| compound | space group | functional | remark | result | observed |
|---|---|---|---|---|---|
| CaV3O8 | P21/m | hybrid DFT (HSE06) | - | calculated direct gap Eg^dir 1.94 eV | - |
| ZnGa₂GeN₄ | P1 | hybrid DFT (HSE06) | - | calculated direct gap Eg^dir 2.92 eV; calculated electronic band gap Eg with SOC included 2.92 eV; crystal density 6.08 g/cm3; energy relative to competing phases 19 meV/atom | ZnGa2GeN4 (alloy, P63mc): band gap = 3.02 eV |
| wurtzite gallium phosphide | P6₃mc | hybrid DFT (HSE06) | - | calculated direct gap Eg^dir 2.20 eV; calculated electronic band gap Eg with SOC included 2.17 eV | GaP (P63mc): band gap = 2.19 eV (nanostructure, film, 10 K, photoluminescence excitation) |
| lithium tetrabromopalladate(II) | Cmce | hybrid DFT (HSE06) | - | calculated direct gap Eg^dir 2.28 eV | - |
| double perovskite Sr₂LaBiO₆ | - | hybrid DFT (HSE06) | - | calculated direct gap Eg^dir 3.85 eV; calculated electronic band gap Eg with SOC included 3.47 eV | - |
| WTeO₆ | P2₁/c | hybrid DFT (HSE06) | - | calculated direct gap Eg^dir 3.45 eV; calculated electronic band gap Eg with SOC included 3.42 eV | - |
| MgCdZn2S4 | I-42m | hybrid DFT (HSE06) | - | calculated direct gap Eg^dir 3.26 eV; calculated electronic band gap Eg with SOC included 3.24 eV | - |
| Dy₂CuGe₂O₈ | Cm | hybrid DFT (HSE06) | 4f levels left out | calculated direct gap Eg^dir 4.08 eV | - |
| Rb2KFeF6 | Fm-3m | r2SCAN+U | - | calculated direct gap Eg^dir 4.99 eV | - |
| In₂Ti₂O₇ | C2/m | hybrid DFT (HSE06) | - | calculated direct gap Eg^dir 4.88 eV; calculated electronic band gap Eg with SOC included 4.88 eV; crystal density 4.84 g/cm3; energy relative to competing phases 16 meV/atom | - |
| K3Tb(PO4)2 | P21/m | hybrid DFT (HSE06) | 4f levels left out | calculated direct gap Eg^dir 7.05 eV; calculated electronic band gap Eg with SOC included 6.97 eV | - |
| In₅P₃Te₃ | P222₁ | hybrid DFT (HSE06) | - | calculated direct gap Eg^dir 0.67 eV; calculated electronic band gap Eg with SOC included 0.61 eV | - |
| olivine-type Mg₂SnSe₄ | - | hybrid DFT (HSE06) | - | calculated direct gap Eg^dir 2.36 eV | - |
| Y₂FeSbO₇ | Imma | hybrid DFT (HSE06) | - | calculated direct gap Eg^dir 3.59 eV | - |
| SrAgP | P6₃/mmc | hybrid DFT (HSE06) | - | calculated direct gap Eg^dir 0.90 eV; calculated electronic band gap Eg with SOC included 0.89 eV | - |
| alpha-zirconium oxide phosphate | - | hybrid DFT (HSE06) | - | calculated direct gap Eg^dir 6.22 eV; calculated electronic band gap Eg with SOC included 6.04 eV | - |